[r2SCAN] dysprosium cobalt germanide DyCoGe [Pnma]: K0 = 95 GPa
[r2SCAN] ordered TiGe0.25Si1.75 [I212121]: mass per unit volume = 4.49 g/cc, decomposition energy ΔEd (compound minus competing phases) = 45 meV per atom, E_coh per atom = 5.11 eV/atom, total density of states (TDOS) at EF = 0.36 per eV per atom
[r2SCAN+rVV10] ZnSbCl7 [P-1]: mass per unit volume = 3.21 g/cc, decomposition energy ΔEd (compound minus competing phases) = 1 meV per atom, E_coh per atom = 2.60 eV/atom
[r2SCAN] SrVO3F [R3]: total magnetic moment per atom = 0.00 μB/atom
[r2SCAN+U] NiGeRuO5 [P-1]: formation energy from the elements = -1.46 eV/atom
[r2SCAN+rVV10] B6Sb [R-3m], (10-11) surface: surface energy per unit area = 1.77 J m⁻²
[r2SCAN+U+rVV10] cobalt tin tungsten oxide CoSnWO6 [Pbcn]: formation energy from the elements = -1.96 eV/atom
[r2SCAN+rVV10] MgMnGeTe3 [Pmn21]: formation energy from the elements = -0.50 eV/atom
[r2SCAN] BaSrRuNbO6 [F-43m], (111) surface: surface energy per unit area = 1.53 J m⁻²
[r2SCAN+rVV10] Zn2Sn2As3P [P2221]: mass per unit volume = 5.33 g/cc, decomposition energy ΔEd (compound minus competing phases) = 4 meV per atom, E_coh per atom = 3.13 eV/atom
[r2SCAN] Nb-Cr-In compound Nb3Cr2In [P-1]: volume per atom = 17.0 Å^3/atom
[r2SCAN] LiScMn3Si8B48 [Pm]: formation energy from the elements = -0.11 eV/atom
[G₀W₀@r2SCAN] ThNI (thorium nitride iodide) [P4/nmm]: calculated direct–fundamental quasiparticle gap difference (G₀W₀, electron–hole interaction neglected) = 0.15 eV
[r2SCAN+D4] As2Se3 (arsenic triselenide) [Pnma], (101) surface plane: surface energy per unit area = 0.20 J m⁻²
[r2SCAN] Ti-Cr-Ga compound Ti2CrGa5 [P4/mmm], (112) surface plane: surface energy per unit area = 1.15 J m⁻²
[r2SCAN] CaZnS2 [P3m1]: K0 = 59 GPa
[PBEsol] ZrNb3Mn4Sb4 [P-43m], (110) surface: surface energy per unit area = 1.70 J m⁻²
[r2SCAN] magnesium beryllium molybdenum nitride MgBeMo2N4 [R3m]: mass per unit volume = 6.29 g/cc, decomposition energy ΔEd (compound minus competing phases) = 45 meV per atom, E_coh per atom = 5.44 eV/atom, total density of states (TDOS) at EF = 0.05 per eV per atom
[r2SCAN] Ga2O3 [Pbcn]: volume per atom = 9.4 Å^3/atom [lab value: Ga2O3 (C2/m): volume 10.44 Å³/atom (273 K, diffraction)]
[r2SCAN+rVV10] Zn2Nb2Te5 [P1]: highest magnetic moment on any atom = 1.06 Bohr magnetons, magnetization = 0.00 T, abs(P(EF)) = 2 %, energy advantage of parallel spin alignment over the best alternative arrangement = -42 meV per magnetic atom
[r2SCAN+U] nickel molybdenum oxide NiMoO3 [Pm]: formation energy from the elements = -1.69 eV/atom
[r2SCAN] Mn-Ir compound Mn3Ir [I4/mmm], (112) surface plane: work function φ = 4.25 eV
[r2SCAN] nickel indium telluride NiIn2Te4 [P-3m1]: energy lowering from the most stable collinear to a spiral spin structure = 1.7 meV per magnetic atom, twist rate of the spin spiral = 565 ° per nm, spin-spiral wavelength λ = 6 Å, canting angle from collinear alignment of the spin spiral's closest spins that rotate relative to each other = 60 deg
[r2SCAN] cobalt molybdenum nitride Co3MoN4 [I-42m]: formation energy from the elements = -0.10 eV/atom
[r2SCAN+U] nickel cobalt ruthenium oxide NiCoRuO4 [Imma]: K0 = 180 GPa
[HSE06] FeMoO4F [C2/c]: calculated band gap = 3.84 eV
[r2SCAN] PdNbO4 [P21/c]: mass per unit volume = 6.20 g/cc, decomposition energy ΔEd (compound minus competing phases) = 92 meV per atom, E_coh per atom = 5.45 eV/atom
[r2SCAN] aluminum molybdenum oxide Al2MoO5 [P-1]: calculated minimum direct band gap = 0.44 eV
[r2SCAN] copper gallium oxide CuGaO3 [Pna21]: volume per atom = 10.0 Å^3/atom
[r2SCAN+rVV10] NiZnAs [F-43m]: calculated band gap = 0.00 eV
[r2SCAN] Cs2LiCu2Fe2TaSe8 [P2]: calculated band gap = 0.42 eV
[r2SCAN] Sr2FeGaAsO3 [P4/nmm]: K0 = 96 GPa